DFT results

Calculations on tetragonal SrAlP (#129) with SevenNet-l3i5 (machine-learned potential) yield a V/N of 26.6 Å³ per atom.
Calculations on B2 LiMg (Pm-3m) (at 3 GPa) with PET-OMAD-S (machine-learned potential) yield a V/N of 17.9 Å³ per atom.
With GGA-PBE, we obtain for rhombohedral copper antimony diselenide (#160) a V/N of 26.8 Å³ per atom.
Calculations on LaYO3 (P3m1) (-1.5% biaxial strain in the (10-10) plane) with SevenNet-l3i5+D3(BJ) (machine-learned potential) yield a V/N of 14.8 Å³ per atom.
Calculations on gahnite (zinc aluminate) with rigid-ion Morse (force field) yield a V/N of 9.3 Å³ per atom. As measured, it has a volume of 9.46 Å³/atom (diffraction).
With MACE-MPA-0 (machine-learned potential), we obtain for orthorhombic MnFePd (#42) a V/N of 13.8 Å³ per atom.
Calculations on orthorhombic LaZrNO₂ (#51) with r²SCAN yield a V/N of 14.4 Å³ per atom.
Calculations on trigonal WMoSi₂C₄ (#156) (-1% (0001) biaxial strain) with PET-OMAD-S (machine-learned potential) yield a V/N of 11.3 Å³ per atom.
With GGA-PBE, we obtain for tetragonal Sr₃HfZr₂O₉ (#123) a V/N of 14.4 Å³ per atom.
With PBE+D3(BJ), we obtain for cristobalite-type boron phosphate (#82) a V/N of 10.1 Å³ per atom. In the lab, BPO4 (I-4) shows a volume of 10.38 Å³/atom (diffraction).
Calculations on trigonal In₂HfZrSi₂ (#164) with SevenNet-l3i5 (machine-learned potential) yield a V/N of 20.2 Å³ per atom.
Calculations on orthorhombic GeSi₂O₆ (#21) (-0.5% strain applied along the [001] axis) with GGA-PBE yield a V/N of 14.9 Å³ per atom.